First-principles data

When TaNbRu₂ (space group P4/mmm) is calculated with PBEsol, the lattice constant a is 3.032 Å, the lattice constant c is 6.773 Å, the density is 12.69 g/cm³ and the mean distance to the nearest neighbour is 2.696 Å.
When AlB3N4 (space group P-43m) is calculated with PBEsol, the lattice constant a is 3.819 Å, the density is 3.442 g/cm³, the mean distance to the nearest neighbour is 1.637 Å, the shortest distance from B to its first shell of neighbours is 1.617 Å and the longest distance from B to its first shell of neighbours is 1.617 Å.
When Au (fcc, Fm-3m) at ambient pressure is measured, a = 4.079 Å (298 K, X-ray diffraction). When Au (native gold, Fm-3m) at ambient pressure is measured, the density is 19.3 g/cm³. We ran PBEsol on Au (space group Fm-3m) (at 3 GPa) and found that its lattice constant a is 4.060 Å, its density is 19.55 g/cm³, its mean distance to the nearest neighbour is 2.871 Å, its shortest distance from Au to its first shell of neighbours is 2.871 Å, its longest distance from Au to its first shell of neighbours is 2.871 Å and its change in volume is -1.609 %.
As measured, LuPtSb (F-43m) has a = 6.457 Å (half-Heusler C1b). We ran PBEsol on half-Heusler LuPtSb (space group F-43m) and found that its lattice constant a is 6.455 Å, its density is 12.14 g/cm³, its mean distance to the nearest neighbour is 2.795 Å and its mean distance from Lu to its 4 nearest neighbours is 2.795 Å.
Experiment gives PdCd (P4/mmm) a = 3.032, c = 3.623 Å (296 K, powder XRD). We ran r2SCAN on PdCd (space group P4/mmm) and found that its lattice constant a is 3.039 Å, its lattice constant c is 3.693 Å, its density is 10.65 g/cm³ and its mean distance to the nearest neighbour is 2.833 Å.
When unstrained SiO2 (quartz, P3121) is measured, a = 4.913, c = 5.405 Å (298 K). When unstrained SiO2 (β-quartz (low-temperature, trigonal), P3121) is measured, the density is 2.65 g/cm³ (298 K). When alpha-quartz SiO₂ (-2.4% (0001) biaxial strain) is calculated with PBEsol, the lattice constant a is 4.840 Å, the lattice constant c is 5.478 Å, the density is 2.693 g/cm³, the mean distance to the nearest neighbour is 1.620 Å, the shortest distance from Si to its first shell of neighbours is 1.620 Å and the longest distance from Si to its first shell of neighbours is 1.625 Å.
Experimentally, Na (Im-3m) has a = 4.24 Å (90 K) and a density of 970 kg/m³ (at STP). We ran PBEsol on bcc Na and found that its lattice constant a is 4.172 Å, its density is 1.051 g/cm³ and its mean distance to the nearest neighbour is 3.613 Å.
Experimentally, ZnAl2Se4 (I-4) has a = 5.556, c = 10.89 Å (powder X-ray diffraction) and a density of 4.37 g/cm³ (direct experimental density, not x-ray). We ran PBEsol on ZnAl₂Se₄ (space group I4̄) and found that its lattice constant a is 5.519 Å, its lattice constant c is 10.83 Å, its density is 4.380 g/cm³ and its mean distance to the nearest neighbour is 2.414 Å.
We ran PBEsol on B₂PSb (space group R3m) (uniaxial strain ∥ [0001]: -3%) and found that its lattice constant a is 3.467 Å, its lattice constant c is 16.48 Å, its density is 5.062 g/cm³, its mean distance to the nearest neighbour is 2.008 Å, its shortest distance from B to its first shell of neighbours is 1.897 Å and its longest distance from B to its first shell of neighbours is 2.224 Å.
Experimentally, Os (hcp, P63/mmc) at ambient pressure has a = 2.731, c = 4.32 Å (293 K). Experimentally, Os (hexagonal, P63/mmc) at ambient pressure has a density of 22.58 g/cm³ (293 K). When hexagonal close-packed Os (pressurized to 4.5 GPa) is calculated with PBEsol, the lattice constant a is 2.719 Å, the lattice constant c is 4.297 Å, the density is 22.97 g/cm³, the mean distance to the nearest neighbour is 2.661 Å, the shortest distance from Os to its first shell of neighbours is 2.661 Å and the longest distance from Os to its first shell of neighbours is 2.719 Å.
As measured, TaAl3 (DO22, I4/mmm) at ambient pressure has a = 3.84, c = 8.56 Å. As measured, TaAl3 (I4/mmm) at ambient pressure has a density of 7.02 g/cm³ (298 K). We ran PBEsol on D022 TaAl₃ (pressurized to 3 GPa) and found that its lattice constant a is 3.803 Å, its lattice constant c is 8.440 Å, its density is 7.124 g/cm³, its mean distance to the nearest neighbour is 2.689 Å, its shortest distance from Al to its first shell of neighbours is 2.689 Å and its longest distance from Al to its first shell of neighbours is 2.841 Å.
Measurements on Rb2S (Fm-3m) find a = 7.65 Å (antifluorite) and a density of 2912 kg/m³, or 2.912 g/cm³ (298 K). We ran PBEsol on antifluorite Rb₂S (space group Fm3̄m) and found that its lattice constant a is 7.644 Å, its density is 3.018 g/cm³, its mean distance to the nearest neighbour is 3.310 Å, its shortest distance from S to its first shell of neighbours is 3.310 Å and its longest distance from S to its first shell of neighbours is 3.310 Å.
In experiments on TiAl (tetragonal P4/mmm), a = 2.826, c = 4.074 Å (phase in multiphase Dy-doped Ti-Al alloy, XRD Rietveld refinement). In experiments on TiAl (γ, tetragonal, P4/mmm) at ambient pressure, the density is 3.84 g/cm³. When γ-TiAl (space group P4/mmm) (at 6 GPa) is calculated with PBEsol, the lattice constant a is 2.753 Å, the lattice constant c is 3.977 Å, the density is 4.125 g/cm³, the mean distance to the nearest neighbour is 2.753 Å, the shortest distance from Al to its first shell of neighbours is 2.753 Å and the longest distance from Al to its first shell of neighbours is 2.783 Å.
We ran PBEsol on Al₂AsSb (space group P4̄m2) (pressurized to 3 GPa) and found that its lattice constant a is 4.128 Å, its lattice constant c is 5.839 Å, its density is 4.182 g/cm³, its mean distance to the nearest neighbour is 2.496 Å, its shortest distance from Al to its first shell of neighbours is 2.463 Å and its longest distance from Al to its first shell of neighbours is 2.597 Å.
We ran r2SCAN on TiMoN2 (space group Imm2) (-0.8% biaxial strain in the (001) plane) and found that its lattice constant a is 2.779 Å, its lattice constant b is 2.789 Å, its lattice constant c is 10.01 Å, its density is 7.359 g/cm³, its mean distance to the nearest neighbour is 2.140 Å and its shortest distance from Ti to its first shell of neighbours is 2.127 Å.
Measurements on ScS (Fm-3m) find a = 5.166 Å (diffraction) and a density of 3.66 g/cm³ (NaCl type, 298 K). When rock-salt ScS (space group Fm3̄m) is calculated with PBEsol, the lattice constant a is 5.153 Å, the density is 3.739 g/cm³, the mean distance to the nearest neighbour is 2.576 Å and the mean distance from Sc to its 6 nearest neighbours is 2.576 Å.